Y2ScGa6 (P-31m) by HSE06 → DOS within ~0.4 eV of E_F 0.368 states/eV per atom
Nb8Mn(100) (I4/mmm), t_film = 4.8 Å by HSE06 → calculated band gap 0.00 eV
Sc4Rh3Cu (P4/mmm) by PBEsol → DOS within ~0.2 eV of E_F 0.418 states/eV per atom, VRH shear modulus G 57.36 GPa, Hill-averaged Young's modulus 150.6 GPa, C11 221.5 GPa, C12 88.14 GPa, C13 97.37 GPa
NbPd8(100) (I4/mmm), t_film = 8.2 Å by PBEsol → DOS within ~0.2 eV of E_F 1.103 states/eV per atom
GaAl2As3 (P3m1) by PBEsol → a-axis length 4.022 angstrom, unit-cell parameter c 9.846 angstrom
ordered IrIn0.2Al0.8 (P4/mmm), Cd_{In} center, 1/4 substitution by r2SCAN+SOC → DOS within ~0.4 eV of E_F 0.212 states/eV per atom
ZnCdHg6S4Te2Se2 (Cm) by PBEsol → formation enthalpy -0.28 eV atom⁻¹
CoCuP (P4/nmm) by vdW-DF2 → DOS within ~0.4 eV of E_F 0.558 states/eV per atom
ordered CdSe0.2Te0.8 (I-4m2) by LDA → effective mass of electrons 0.03 m_e
MnNi5Zn6(001) (Immm), t_film = 5.6 Å by PET-OMat-S (machine-learned potential) → surface energy σ 1.50 J m-2
CsRu2As2 (I4/mmm), neutral Ru_{i} center, supercell size: 25 atoms by PBEsol → DOS within ~0.4 eV of E_F 0.845 states/eV per atom
LiCrSe2(11-20) (R-3m), t_film = 14.6 Å by PBEsol+U → largest local spin magnetic moment μ_spin 3.468 Bohr magnetons
Pd8Zn2Sb(110) (C2/m), t_film = 3.9 Å by vdW-DF-cx (remark: doubtful) → DOS within ~0.2 eV of E_F 0.516 states/eV per atom
Co2AgCu (Cm), neutral Co-on-Cu antisite, 36-atom cell by r2SCAN → DOS within ~0.4 eV of E_F 0.604 states/eV per atom, near-E_F spin polarization -57.76 %, net μ_spin per cell 35.04 Bohr magnetons, largest local spin magnetic moment μ_spin 1.995 Bohr magnetons
Sn5Ge3Si6 (P1), neutral Sn_{Si} center (next to 2 Ge, 1 Si and 1 Sn), 28-atom supercell, referenced to the pure elements by PBEsol → E_f -0.01 eV
TiNbC(11-20) (R3m), t_film = 4.6 Å by PBEsol → surface energy σ 3.21 J m-2
ZrNi5B2(010) (Immm), t_film = 15.2 Å by HSE06 → DOS within ~0.2 eV of E_F 0.279 states/eV per atom
MgZr6Bi2 (P31m) by HSE06 → DOS within ~0.4 eV of E_F 0.533 states/eV per atom
Ti2Fe2IrRhAl2 (P-4m2), neutral V_{Ir} center, 32-atom supercell, referenced to the pure elements by HSE06 (remark: doubtful: it includes the strain energy of another functional's geometry) → E_f 5.76 eV
A15 Nb3Ir, Co_{Nb} center, 1/24 substitution by HSE06 → DOS within ~0.4 eV of E_F 0.495 states/eV per atom
TlI3(001) (Pnma), t_film = 9.6 Å by HSE06 → average nearest-neighbor distance ⟨d_NN⟩ 3.047 angstrom, film thickness t from the outermost nuclear positions 9.690 angstrom, shortest interatomic distance 2.784 angstrom
KH2N (P21212), Rb substituting for K, 1 in 16 by mTASK → calculated max. energy gap near E_F 6.411 eV, calculated energy gap between occupied and unoccupied states 6.411 eV
CaPd3S4 (Pm-3n), P_{S} center, 1/16 substitution by r2SCAN+rVV10 → net μ_spin per cell 0.926 Bohr magnetons, largest local spin magnetic moment μ_spin 0.350 Bohr magnetons
ZrRhAs (F-43m) by HSE06 → calculated band gap 1.74 eV
RuCu2Al3 (P4/mmm), neutral C_{i} center, supercell size: 24 atoms by PBEsol → DOS within ~0.4 eV of E_F 0.239 states/eV per atom
Sr2Pd2SiGe5 (Amm2) by TPSS (remark: doubtful: it includes the strain energy of another functional's geometry) → mixing enthalpy with respect to I4mm SrPdSi3 and I4mm SrPdGe3 3.073 meV atom⁻¹
ordered ReS0.5Se1.5 (P-1) by r2SCAN+D3(BJ)-ATM+SOC → calculated direct gap E_g,dir 1.204 eV
Ti2RhSi2 (C2/m) by PET-OMat-S (machine-learned potential) → VRH shear modulus G 78.24 GPa, Hill-averaged Young's modulus 202.1 GPa, Voigt-Reuss-Hill Poisson ratio ν_VRH 0.292, longitudinal acoustic velocity (polycrystalline average) 6.861 km s⁻¹, speed of sound (shear waves, polycrystal) 3.720 km s⁻¹, Debye temperature from elastic constants 501.4 K
HfTa3C2 (C2/m) by r2SCAN → average nearest-neighbor distance around Hf (CN = 3) 2.244 angstrom
HfTiMoSi6 (P2), neutral Si_{Ti} center, supercell size: 36 atoms by BEEF-vdW → DOS within ~0.4 eV of E_F 0.327 states/eV per atom
CdSnO3 (Pnma) by HSEsol → calculated band gap 2.51 eV [lab value: band gap 3.0 eV (powder)]
Ti2NbB4 (Immm), neutral V_{Ti} center, supercell size: 35 atoms by r2SCAN → DOS within ~0.4 eV of E_F 0.341 states/eV per atom